formula & space group & case & experiment & functional & remark & result \\
\hline
Zn$_3$TlPAs$_2$ & P$\bar{6}$m2 & - & - & r2SCAN & - & volume per atom 21.7 Å3/atom \\
CeTe$_3$ & - & 2D sheet, -2% biaxial strain in its plane & - & r2SCAN+rVV10 & doubtful & DOS near E$_F$ (about ±0.2 eV) 0.411 states/eV per atom; spin polarization near the Fermi level 56.64 % \\
Cd2O8SSe & Amm2 & - & - & PBEsol & - & calculated density 4.686 g cm⁻³; mean NN distance 1.684 Å; lattice parameter a 7.178 Å; cell length b 5.493 Å; length of lattice vector c 8.337 Å; ⟨d$_{NN}$⟩ (Cd site, 6-fold coordination) 2.292 Å \\
BaTiO3 & Amm2 & - & highest zone-centre phonon 532 cm⁻¹ (Raman scattering) & PBEsol & without LO-TO splitting & highest optical phonon frequency at Γ 514 cm-1 \\
cubic SrTiO3 & Pm-3m & +1.6% biaxial strain in the (110) plane & unstrained SrTiO3 (cubic perovskite, Pm-3m): smallest direct gap 3.75 eV & PBEsol & - & calculated minimum direct energy gap 2.014 eV \\
RuPdNi2Ge4 & Pm & +1.5% biaxial strain in the (001) plane & - & r2SCAN & - & longest Ge bond length in the first coordination shell 2.917 Å; out-of-plane strain normal to (001) -1.518 % \\
GaBAsSb & R3m & - & - & MS2 & doubtful: it includes the strain energy of another functional's geometry & E$_f$ 0.05 eV/atom \\
In$_2$Ga$_2$N$_3$As & Cm & - & - & LDA & - & E$_f$ -0.20 eV/atom \\
CuPt-type Ga$_2$AsSb & - & - & - & PBE & doubtful & calculated density 5.218 g cm⁻³ \\
LaCo$_5$ & Cccm & -2.4% uniaxial strain along [010] & - & LDA & - & calculated band gap 0.00 eV \\
Sc$_4$InBN$_6$ & P3m1 & - & - & HSE06 & - & calculated minimum direct energy gap 1.733 eV \\
Rh3Cu & Pmmm & - & - & r2SCAN & doubtful: it includes the strain energy of another functional's geometry & E$_f$ 0.05 eV/atom \\
InS & - & 2D sheet & - & r2SCAN & - & conduction band minimum below the vacuum level 4.25 eV \\
Sn$_3$Si$_4$C$_3$Ge$_4$ & R3m & at 6 GPa & - & rVV10 & - & volume per atom 17.7 Å3/atom \\
HfRuPtSi2 & I-4m2 & - & - & PET-OMat-S (machine-learned potential) & - & lowest optical phonon frequency at Γ (imaginary shown as negative) 66.73 cm-1 \\
In2GeSiO7 & Cm & +1.2% biaxial strain in the (001) plane & - & PBEsol & - & volume per atom 12.6 Å3/atom \\